First-principles data

GFN1-xTB (tight binding) predicts that hexagonal BN (shear strain of +1.5% between the [1-100] and [0001] directions) (remark: doubtful: the differences between the cells may be largely numerical noise or rounding; without LO-TO splitting) has an ω_max(Γ) of 1255 cm^-1. As measured, unstrained BN (hexagonal, AA' stacking, P63/mmc) has a highest zone-centre phonon of 1367 cm⁻¹ (infrared spectroscopy).
DFT (r2SCAN) predicts that Na2HgSiS4 [I-42m] (uniaxial [110] strain of -1.5%) (remark: without LO-TO splitting) has an ω_max(Γ) of 534 cm^-1.
PET-OMat-S (machine-learned potential) gives Ga4P2AsSb [P-4m2] (remark: without LO-TO splitting) an ω_max(Γ) of 336 cm^-1.
r2SCAN+D3(BJ) predicts that W2S3Te [Pm] (remark: without LO-TO splitting) has an ω_max(Γ) of 418 cm^-1.
r2SCAN+D3(BJ) gives BiSeBr [P2_1/m] (shear strain of +3.38% between the [010] and [100] directions) (remark: without LO-TO splitting) an ω_max(Γ) of 183 cm^-1. Experimentally, BiSeBr (Pnma) has a highest zone-centre phonon of 180 cm⁻¹ (film, Raman).
DFT (PBEsol) gives Ga6N3PAs2 [P31m] (remark: without LO-TO splitting) an ω_max(Γ) of 567 cm^-1.
DFT (PBEsol) predicts that MgY2Ag [P4/mmm] (remark: without LO-TO splitting) has an ω_max(Γ) of 229 cm^-1.
PET-OMAD-S (machine-learned potential) predicts that Ga3BNAs3 [Amm2] (remark: without LO-TO splitting) has an ω_max(Γ) of 659 cm^-1.
PET-OMAD-S (machine-learned potential) predicts that PtAg3 [Pm-3m] (under biaxial strain of +2% in the (111) plane, other dimensions fixed) (remark: without LO-TO splitting) has an ω_max(Γ) of 171 cm^-1.
hybrid DFT (HSE06) predicts that AgMn2GaTe4 [I-42m] (on the lattice of AgMn2InTe4) (remark: without LO-TO splitting) has an ω_max(Γ) of 189 cm^-1.
PET-OMAD-S (machine-learned potential) gives wurtzite InN [P6_3mc] (remark: without LO-TO splitting) an ω_max(Γ) of 555 cm^-1. In the lab, InN (F-43m) shows a highest zone-centre phonon of 457 cm⁻¹ (film, Raman scattering).
DFT (r2SCAN) predicts that WPtCd [P4/nmm] (remark: without LO-TO splitting) has an ω_max(Γ) of 216 cm^-1.
optB88-vdW predicts that 1T-SiTe2 [P-3m1] (+2% uniaxial strain along [11-20]) (remark: without LO-TO splitting) has an ω_max(Γ) of 289 cm^-1.
DFT (r2SCAN) gives CsNbCl6 [R-3] (at 8 GPa) (remark: without LO-TO splitting) an ω_max(Γ) of 398 cm^-1.
DFT (r2SCAN) predicts that ordered Ga0.2Al0.8N [Imm2] (remark: without LO-TO splitting) has an ω_max(Γ) of 802 cm^-1.
Stillinger-Weber (force field) predicts that Zn2STe [P3m1] (+3% uniaxial strain along [11-20], other dimensions held) (remark: without LO-TO splitting) has an ω_max(Γ) of 424 cm^-1.
DFT (r2SCAN) predicts that AlGaP2O8 [Cm] (remark: without LO-TO splitting) has an ω_max(Γ) of 1211 cm^-1.
DFT (LDA) predicts that SnCdS2 [P3m1] (at the lattice parameters of SnHgS2) (remark: doubtful: it relaxed to a cell whose proportions differ from the given one's by over 8%; without LO-TO splitting) has an ω_max(Γ) of 326 cm^-1.
DFT (r2SCAN) gives MgV2O6 [C2/m] (-0.8% biaxial strain in the (001) plane) (remark: doubtful: this method may have relaxed the cell to another structure than the given one; without LO-TO splitting) an ω_max(Γ) of 1017 cm^-1. When unstrained MgV2O6 (C2/m) is measured, the highest zone-centre phonon is 925 cm⁻¹ (powder, Raman).
PET-MAD-S 1.6 (machine-learned potential) predicts that fluorite-type PtIn2 (remark: without LO-TO splitting) has an ω_max(Γ) of 132 cm^-1.
DFT (r2SCAN) predicts that Ta2AlC [R3m] (remark: without LO-TO splitting) has an ω_max(Γ) of 664 cm^-1.
DFT (r2SCAN) predicts that Na2AgSb [Cmcm] (remark: without LO-TO splitting) has an ω_max(Γ) of 206 cm^-1.
PET-OMAD-S (machine-learned potential) predicts that K2PbHfTe4 [P2/m] (at 0.5 GPa) (remark: without LO-TO splitting) has an ω_max(Γ) of 154 cm^-1.
GAM gives PbCdSn2Se4 [P2/m] (uniaxial [100] strain of +1.5%) (remark: without LO-TO splitting) an ω_max(Γ) of 137 cm^-1.